DFT results

| compound | space group | system | functional | remark | result | measured |
|---|---|---|---|---|---|---|
| PdNiGeSi | P2₁/m | - | PBEsol | - | lowest optical phonon at the zone centre (negative if imaginary) 106.3 cm⁻¹ | - |
| WTiTe₂Se₂ | - | freestanding sheet | r2SCAN | doubtful | work function 5.02 eV | - |
| LiCo₂O₄ | P2/m | neutral oxygen vacancy defect (5-fold site), 28-atom supercell | PBE | - | net spin moment of the cell 3.996 μB; largest spin moment on one atom 0.436 μB | - |
| InS | P63/mmc | sheet, 1 layer | PET-OMAD-S+D3(BJ) (machine-learned potential) | - | energy of formation -0.50 eV/atom | - |
| ordered Ge₀.₅Si₀.₅O₂ | P4̄2₁m | (100) face, 4.4 Å thick film | LDA | - | electron affinity 4.29 eV | - |
| rock-salt InN | Fm-3m | (110) surface, 6.6 Å film | PBEsol | - | density of states within about 0.2 eV of the Fermi level 0.186 states/eV per atom | - |
| ordered In₀.₂Ga₀.₄Al₀.₄As | Cm | (010) face, 4.1 Å thick film | PBE | - | ionization energy 5.37 eV | - |
| NbWGe₂Si₂ | - | (100)-oriented slab, slab thickness of about 12 Å, indexed in the ordered cell, Ge atoms nearest the surface replaced with Hf | rev-vdW-DF2 | - | work function 3.51 eV | - |
| ordered Mg₀.₂Zn₀.₈S₀.₈Se₀.₂ | R3m | (112̄0) face, 5.8 Å thick film | r2SCAN | - | ionization energy 6.15 eV | - |
| ordered Cd₀.₅Hg₀.₅Se₀.₅Te₀.₅ | P3m1 | (112̄0) face, 11.4 Å thick film | PBE | - | ionization energy 5.24 eV | - |
| TaVC₂ | R3̄m | (101̄0) face, 5.3 Å thick film | PBE | doubtful: it includes the strain energy of another functional's geometry | surface energy 3.27 J/m2 | - |
| FePbGeTaO₆ | F4̄3m | - | SevenNet-l3i5 (machine-learned potential) | doubtful: the cell and its end members may not have kept one structure | energy of mixing from FePb2TaO6 and FeGe2TaO6 in the Fm-3m structure 14.07 meV/atom | - |
| Si₂CGe | Pmm2 | phosphorus substituting for silicon (next to 4 Ge), 6.25% P substitution | WC | - | density of states within about 0.4 eV of the Fermi level 0.159 states/eV per atom | - |
| graphite (C) | P6₃/mmc | freestanding sheet, 3 layers thick | TPSS | doubtful | work function 4.15 eV | C (graphene, P63/mmc): work function 4.31 eV (monolayer, film, 300 K, scanning Kelvin probe microscopy with gold-calibrated tip) |
| TaAsCl | R3m | - | PET-MAD-S 1.6 (machine-learned potential) | doubtful: it includes the strain energy of another functional's geometry | energy of formation -0.63 eV/atom | - |
| rock-salt CsH | Fm-3m | - | PBEsol | - | static permittivity 9.7 | - |